Computed values

formula, symmetry, method, result, experiment
CsLuO2, R3m, r2SCANh, computed electronic band gap 3.9 eV, -
MnVO4, Cm, r2SCAN+U, maximum local magnetic moment 3.36 Bohr magnetons; saturation magnetisation μ_0M_s 0.74 T; energy of the lowest non-ferromagnetic order relative to the ferromagnetic state 2 meV per magnetic atom, -
MgSiO2(OH)2, Pm, r2SCAN+rVV10, computed direct band gap 5.94 eV, -
Li7V2O2Cl9, Immm, r2SCAN+U+rVV10, mass density 2.53 g/cm3; E_hull (compound itself excluded from the hull) 19 meV/atom, -
sinoite (Si2ON2), -, r²SCAN, B0 95 GPa, -
KCaP, P-6m2, HSEsol, computed electronic band gap 0.8 eV, -
defect chalcopyrite HgGa2S4, I-4, r2SCANh, atomic volume 23 Å³/atom, volume 22.21 Å³/atom (diffraction)
CaSnBr4, Pmc2_1, r2SCAN+rVV10, net magnetization 0.0 μB/atom, -
Ta3Ni4IrPt2, Pmmn, r²SCAN, net magnetization 0.0 μB/atom, -
LiLaTe2, Pnma, GGA-PBE, atomic volume 35 Å³/atom, -
MnPdAs, F-43m, GGA-PBE, ΔHf -0.2 eV/atom, -
BeGa2O4, Fd-3m, GGA-PBE, mass density 5.42 g/cm3; E_hull (compound itself excluded from the hull) 111 meV/atom; energy of cohesion 5.04 eV/atom, -
Pt2CuZn, P4/mmm, r²SCAN, rigidity modulus 66 GPa; modulus of elasticity 178 GPa, -
BiAlTe3, R3m, r2SCAN+rVV10, area-normalized exfoliation energy 16.8 meV/Å^2, -
Mn3CuC, Pm-3m, r²SCAN, atomic volume 12 Å³/atom, -
Lu2NiAs2, P6_3/mmc, HSE, computed electronic band gap 0.0 eV, -